[HSEsol] LiBaSb in No. 109: volume = 31.0 Å³ per atom; vs observed: LiBaSb (P63/mmc): volume 31.22 Å³/atom (293 K, diffraction)
[r2SCAN+U] quadruple perovskite NdCu₃Fe₄O₁₂ (remark: 4f moments left out): largest atomic moment = 3.91 μB, magnetisation = 0.00 T, lead of parallel spins over the best other order = -192 meV per magnetic atom
[GGA-PBE] CoAl2CrO6 in Cm: magnetic moment = 0.00 μB per atom
[r²SCAN] CaCr₄Al₈ in No. 139: density = 3.58 g/cm³, energy above competing phases = 6 meV/atom, cohesive energy = 3.69 eV/atom, states at Fermi level = 0.23 per eV per atom
[GGA-PBE] Hf₄OsCu₃ in No. 229: density = 13.25 g/cm³, energy above competing phases = 38 meV/atom, cohesive energy = 5.84 eV/atom, states at Fermi level = 0.85 per eV per atom
[HSE] lithium aluminum telluride in No. 33: calculated least direct gap = 3.29 eV
[G0W0 with the Bethe-Salpeter equation (from r2SCAN)] NaLaS2 in R3m: energy of the lowest direct exciton by G0W0 and the Bethe-Salpeter equation = 3.80 eV, calculated binding energy of the exciton that the optical gap counts = 0.39 eV
[HSE] ScAl₃O₆ in No. 146: calculated band gap = 7.18 eV
[r²SCAN] NaCuFe₂S₄ in No. 31: volume = 20.2 Å³ per atom
[r²SCAN] SrHgO₂ in No. 15: magnetic moment = 0.00 μB per atom
[HSE] Li4ZnN2 in R-3m: calculated least direct gap = 3.12 eV, density = 2.82 g/cm³
[r²SCAN] Cu₂FeS₂Cl in No. 119: magnetic moment = 0.00 μB per atom
[r2SCAN+U+rVV10] CaMn2O4 in P21/m: density = 4.17 g/cm³; vs observed: CaMn2O4 (marokite, Pbcm): density 4.63 g/cm³ (calculated from X-ray cell)
[GGA-PBEsol] rock salt tin monosulfide in No. 225, compare: structure: volume in PBEsol = 23.67 Å³ per atom, formation energy in PBEsol = -0.445 eV per atom; vs observed: volume 24.39 Å³/atom (diffraction); SnS (Pnma): formation enthalpy -100 kJ/mol
[PBEsol+DMFT at 600 K with a fixed double counting, paramagnetic] Mo₂FeB in No. 63, double counting: fixed, kelvin: 600: paramagnet's gap by DMFT = 0.0 eV, mass enhancement by DMFT = 2.9, electronic heat capacity coefficient γ by DMFT, per formula unit = 31.6 mJ/(mol K²), paramagnet's largest lasting local moment along one axis by DMFT = 1.5 μB, largest instantaneous local moment along one axis by DMFT = 2.22 μB
[rev-vdW-DF2] aluminum monotelluride in No. 194: formation energy = -0.38 eV per atom